First-principles data

## pyrite copper disulphide, under uniaxial strain of -2% in the [111] direction
r²SCAN results
lattice parameter a: 5.766 Å
D_calc: 4.425 g cm⁻³
average nearest-neighbor distance ⟨dNN⟩: 2.152 Å
shortest Cu nearest-neighbour distance: 2.433 Å
distance from copper to the furthest atom in its first coordination sphere: 2.457 Å
⟨ε⊥⟩: 0.536 %
measured: unstrained CuS2 (Pa-3): a = 5.789 Å (diffraction); unstrained CuS2 (pyrite type, Pa-3): density 4.24 g/cm³

## Sn2VO4 (space group P42/mbc)
PBE+U results
lattice parameter a: 8.501 Å
unit cell dimension c: 6.078 Å